Simulation summary

Compound & Space group & Case & Functional & Remark & Result & measured \\
\hline
NbSiO4 & I41/amd & - & HSE06 hybrid DFT & - & heat of formation -2.69 eV atom⁻¹ & - \\
Ca$_2$ClN & R$\bar{3}$m & - & r2SCAN meta-GGA & - & crystallographic density D$_x$ 2.84 g/cm^3; ΔE vs. competing phases -135 meV atom⁻¹; cohesive energy (E$_{coh}$) 4.39 eV atom⁻¹ & - \\
NiO$_6$V$_2$ & P4$_2$/mnm & - & r2SCAN+U & - & maximum on-site magnetic moment 1.64 μ_B; saturation magnetisation μ_0M_s 0.00 T; energy by which FM order is favored over the best competing order -3 meV per magnetic atom & - \\
CoGaMn & P$\bar{3}$m1 & - & r2SCAN meta-GGA & - & average volume per atom 12.7 Å^3/atom & - \\
tetragonal LaVO4 & I41/amd & - & r2SCAN's bands fitted to HSE06's (with spin-orbit coupling) & - & input bandgap (HSE06+SOC) 4.58 eV & - \\
Sr2YOsO6 & P21/c & - & HSE06 hybrid DFT & - & calculated E$_g$^dir 2.41 eV & - \\
LiTaSiO5 & P21/c & - & G₀W₀@r2SCAN (with r2SCAN's spin-orbit coupling added) & - & calculated smallest direct gap from G0W0 with spin-orbit coupling 6.41 eV; calculated G₀W₀+SOC gap difference E$_g$(direct) − E$_g$(fundamental) 0.00 eV & - \\
wolframite-type MnMoO$_4$ & - & - & r2SCAN+U+rVV10 & - & lowest optical phonon frequency 105 cm-1 & - \\
Cu$_2$O$_2$Pb & C2/c & - & strained cells' levels (r2SCAN, without spin-orbit coupling) & - & CBM deformation potential E$_{def}$ 1.9 eV & - \\
BaBi2O4 & C2/m & - & phonons at Γ and the response to a field (r2SCAN) & - & static permittivity entered in the AMSET transport calculation 14.8; effective PO phonon energy ħω_PO 43 meV & - \\
PdSbZr & Pnma & - & DFT (PBEsol) & - & average volume per atom 19.2 Å^3/atom & volume = 19.17 Å³/atom (diffraction) \\
SmCrS3 & Pnma & (101) surface & r2SCAN+rVV10 & 4f levels left out & VBM depth below vacuum 5.91 eV & - \\
Co$_4$Fe$_5$Ge & C2/m & - & r2SCAN meta-GGA & - & incompressibility 185 GPa & - \\
Cr$_8$O$_{21}$ & P$\bar{1}$ & - & r2SCAN+U & - & average volume per atom 14.0 Å^3/atom & - \\
K$_3$NaO$_8$S$_2$ & P$\bar{3}$m1 & - & r2SCAN+rVV10 & - & average volume per atom 14.1 Å^3/atom & volume = 14.59 Å³/atom (diffraction) \\
Ge$_3$LiSr$_2$ & Fmmm & start: PBEsol & G₀W₀@PBEsol & - & Fermi-level renormalisation factor Z from one-shot GW on PBEsol 0.682; G0W0 band narrowing at the Fermi level (PBEsol starting point) -13 %; occupied bandwidth from G₀W₀ on top of PBEsol 4.21 eV & - \\
chalcopyrite ZnGeAs2 & I-42d & (100) surface & r2SCAN meta-GGA & - & γ$_{surf}$ 0.80 J m-2 & - \\
CaLaGe2 & Amm2 & - & r2SCAN meta-GGA & - & average volume per atom 25.8 Å^3/atom & - \\
Cu$_2$Sn$_7$Sr$_3$ & Cmmm & - & r2SCAN meta-GGA & - & elastic shear modulus 27 GPa; E 68 GPa & - \\
Ca$_2$Mn$_3$O$_8$ & C2/m & - & r2SCAN meta-GGA & - & elastic shear modulus 64 GPa; E 167 GPa & - \\
Be$_4$CdTe$_5$ & I$\bar{4}$m2 & - & r2SCAN with independent particles and HSE06's gap, at long wavelengths & - & independent-particle birefringence Δn in the long-wavelength limit 0.056; zero-frequency IPA refractive index n(0) 2.66 & - \\
DyK$_3$O$_8$V$_2$ & P$\bar{3}$m1 & - & HSE06 hybrid DFT & 4f levels left out & calculated band gap 4.98 eV & - \\
Al$_2$Pd & Fm$\bar{3}$m & - & r2SCAN with the coupling to phonons & - & electronic heat capacity coefficient calculated with r2SCAN, after any correction for spin-orbit interaction 3.68 mJ/(mol K²) & - \\
CGaMoNb & P6$_3$mc & spin-orbit: if heavy & r2SCAN meta-GGA & - & ω$_{log}$ (r2SCAN, with any SOC correction) 24.0 meV; London magnetic penetration depth of the defect-free crystal (r2SCAN plus any SOC correction) 58 nm; r2SCAN superconducting coherence length in the clean limit, including any spin-orbit correction 41 nm; relative spread of the superconducting gap over the Fermi surface (r2SCAN, with any SOC correction) 57 %; λ × mean-squared phonon energy from r2SCAN (SOC correction included, if any) 1071 meV² & - \\